Calculated properties

Crystal, Space group, Case, Method, Remark, Result, experiment
cubic TiH2, -, -, rev-vdW-DF2, -, total magnetic moment per atom 0.00 μB per atom, -
palmierite-type Ba3V2O8, -, -, revTPSS, -, calculated minimum direct band gap 4.03 eV, "band gap 3.8 eV (powder, diffuse reflectance)"
monoclinic Gd(NO3)(OH)2, #4, -, LAK, -, m_spin(Gd) 6.94 Bohr magnetons, -
orthorhombic RbCu2VS4, #40, -, rVV10, -, lattice parameter a 7.377 Å; unit-cell edge length b 18.129 Å; lattice parameter c 5.438 Å, "a = 7.382, b = 18.187, c = 5.413 Å (293 K, diffraction, on the paper's own axes)"
pyrite FeS2, Pa-3, -, vdW-DF3-opt2, -, calculated minimum direct band gap 0.40 eV, -
jacobsite (MnFe2O4), -, -, r2SCAN, -, bulk modulus K 171 GPa, bulk modulus 185 GPa (spinel)
Ti3SiC2 MAX phase, -, -, optB86b-vdW, -, P-wave velocity 9.18 km/s; transverse acoustic velocity 5.63 km/s; Debye temperature 809 K, "longitudinal speed of sound 9.19 km/s (at room temperature, by resonant ultrasound spectroscopy, on a polycrystal), transverse speed of sound 5570 m/s (312 MAX phase), Debye temperature 608 K (312 MAX phase, diffraction)"
zinc-blende GaP, F-43m, -, PBE0, -, ω_max(Γ) with LO-TO splitting 405 1/cm; LO phonon frequency at Γ 405 1/cm, "zone-centre LO phonon 403 cm⁻¹ (zincblende, Raman)"
orthorhombic EuF3, #62, -, PBE, -, formation enthalpy -3.60 eV atom⁻¹, formation enthalpy -4.104 eV/atom
monoclinic MnPS3, #12, -, PBE0, -, m_spin(Mn) 4.47 Bohr magnetons, "ordered moment 4.43 μB (for Mn, by neutron diffraction)"
orthorhombic LaRh, #63, -, "PET-OMATPES (a learned potential that was trained on r²SCAN), at its own relaxed structure and not DFT's", -, formation enthalpy -0.79 eV atom⁻¹, "formation enthalpy -113 kJ/mol (298 K, high temperature calorimetry)"
ζ-Fe2N-type V2C, -, -, optB88-vdW, -, P-wave velocity 8.32 km/s; transverse acoustic velocity 4.48 km/s; Debye temperature 670 K, "VC0.5 (alloy, orthorhombic, Pbcn): Debye temperature 490 K (calorimetric)"
Ag2MoO4, Fd-3m, -, LAK, without LO-TO splitting, highest optical phonon frequency at Γ 865 1/cm, "highest zone-centre phonon 873 cm⁻¹ (powder, micro-Raman)"
Hf2SnC MAX phase, #194, -, LDA, -, formation enthalpy -0.86 eV atom⁻¹, -
monoclinic CsSbS2, #14, -, r2SCAN, -, average volume per atom 33.9 Å³ per atom, volume 32.64 Å³/atom (diffraction)
orthorhombic CsErZnTe3, #63, r2SCAN+rVV10 optimized structure, HISS, 4f levels left out, calculated minimum direct band gap 2.37 eV, band gap 2.12 eV (approximate value)
α-Sm, #166, -, PBE+D3, 4f moments left out, total magnetic moment per atom 0.00 μB per atom, -
monoclinic SnGeS3, #14, -, revPBE+D3, -, lattice parameter a 7.066 Å; unit-cell edge length b 9.841 Å; lattice parameter c 6.866 Å; beta 105.15 deg, "b = 10.22, c = 6.873 Å (on the paper's own axes)"
orthorhombic PbBiO2Cl, #63, -, HSE06, -, average volume per atom 19.9 Å³ per atom, volume 19.49 Å³/atom (diffraction)
monoclinic Ti3O5(OH)2, #12, -, r²SCAN+rVV10, -, atomisation energy per atom 5.99 eV atom⁻¹, -
CsPbI2Br, Pnma, -, MS2, -, formation enthalpy -1.14 eV atom⁻¹, -
cubic Laves phase HfCo2, -, -, LDA, -, formation enthalpy -0.46 eV atom⁻¹, "formation enthalpy -118.2 kJ/mol (298 K, direct synthesis calorimetry)"
monoclinic Eu2W3O12, #15, -, "HSE06, corrected for spin-orbit coupling", -, calculated bandgap 3.27 eV, -
rock-salt PbSe, #225, -, B3LYP, -, calculated bandgap 1.44 eV, band gap 0.27 eV (halite)
ScAlO3 perovskite, Pnma, -, "PET-OMAD, Reuss's bound at 300 K, on a structure that the potential relaxed and DFT didn't", -, bulk modulus K 199 GPa, "bulk modulus 232 GPa (orthorhombic perovskite, 298 K)"
AlB2-type LuB2, P6/mmm, -, PBE, -, average volume per atom 11.2 Å³ per atom, volume 11.26 Å³/atom (diffraction)
NaI, Fm-3m, -, HSE06, -, lattice parameter a 6.494 Å, "a = 6.473 Å (fcc, 298 K)"
Ir2S3, Pbcn, -, BLYP, -, lattice parameter a 8.717 Å; unit-cell edge length b 6.175 Å; lattice parameter c 6.320 Å, -
EuMnO3, Pnma, -, r²SCAN+rVV10, -, m_spin(Eu) 6.27 Bohr magnetons; m_spin(Mn) 3.02 Bohr magnetons, -
KTiO(AsO4), Pna21, -, HSE06, -, average volume per atom 14.6 Å³ per atom, "volume 14.43 Å³/atom (293 K, diffraction)"
C15 HfZn2, #227, -, r²SCANh, -, total magnetic moment per atom 0.42 μB per atom, -
paramelaconite (Cu4O3), -, -, B3LYP, -, calculated bandgap 2.53 eV, "Cu4O3 (I41/amd): optical gap 1.37 eV (the onset of strong absorption, above a weaker tail, at room temperature, by optical absorption, on a film)"